Calculated properties

GGA-PBEsol run on Cu₂HgSnSe₂S₂ in Fmm2, No. 42 finished: cell volume per atom = 22.6 Å^3/atom
r²SCAN run on LiHfCoGe in F4̄3m, No. 216 (remark: without LO-TO splitting) finished: maximum zone-center phonon frequency (no LO-TO splitting) = 466 1/cm
r²SCAN run on FeRu₄In₅ in P4/mmm, No. 123, at 2.5 GPa finished: near-Fermi-level density of states (DOS, window half-width ≈ 0.2 eV) = 0.831 states/eV per atom, spin polarisation near the Fermi level = -13.97 %, largest local magnetic moment (spin contribution) = 2.639 Bohr magnetons
LAK run on Sr2TiOsO6 in Fm-3m finished: cell volume per atom = 12.5 Å^3/atom
r²SCAN run on vanadium(II) selenide in P6₃/mmc, No. 194, ε_biax = -2% in the (0001) plane (remark: not the ground state) finished: cell volume per atom = 18.8 Å^3/atom [experimental value: unstrained VSe (P63/mmc): volume = 16.59 Å³/atom (diffraction)]
LAK run on Mn₂NiAl₃ in P4/mmm, No. 123 (remark: doubtful: it includes the strain energy of another functional's geometry) finished: formation energy per atom = -0.31 eV per atom
LDA run on hanawaltite (Hg₇O₃Cl₂) (remark: doubtful: it relaxed to a cell whose proportions differ from the given one's by over 8%) finished: cell volume per atom = 21.0 Å^3/atom [experimental value: volume = 22.02 Å³/atom (diffraction)]
GGA-PBEsol run on La₄Ga₃FeO₁₂ in P1̄, No. 2 finished: formation energy per atom = -2.68 eV per atom
BEEF-vdW run on TaRhCoCd in I4̄m2, No. 119 finished: near-Fermi-level density of states (DOS, window half-width ≈ 0.2 eV) = 0.471 states/eV per atom, average Fermi velocity = 4.209 10⁵ m/s
MACE-MPA-0+D3(BJ) (machine-learned potential) run on Ca3Mg2Li2P4 in P-3m1 finished: lowest zone-center optical phonon frequency (negative if imaginary) = 96.49 1/cm
HSE06+D3 run on PbRuO₃ in P2₁/m, No. 11, at 2 GPa (remark: doubtful) finished: electron band mass = 1.25 m_e
HSE06 run on NbRhNi₂ in P4/mmm, No. 123 finished: Debye temperature (elastic) = 492.7 K
vdW-DF2 run on Zr₅NbC₂As₂ in Amm2, No. 38 (remark: doubtful) finished: near-Fermi-level density of states (DOS, window half-width ≈ 0.2 eV) = 0.392 states/eV per atom
PET-MAD-S 1.6 (machine-learned potential) run on CsCl-type IrAl, uniaxial strain ∥ [110]: +1% finished: cell volume per atom = 13.5 Å^3/atom
PET-OMat-S (machine-learned potential) run on TiMoN in I4₁md, No. 109, uniaxial strain ∥ [110]: +2% finished: cell volume per atom = 12.4 Å^3/atom
r²SCAN run on SrGeBr₆ in R3̄m, No. 166 finished: elastic modulus C11 = 7.21 GPa, elastic modulus C12 = 3.16 GPa, elastic modulus C13 = 8.66 GPa, elastic modulus C33 = 50.74 GPa, elastic modulus C44 = 5.89 GPa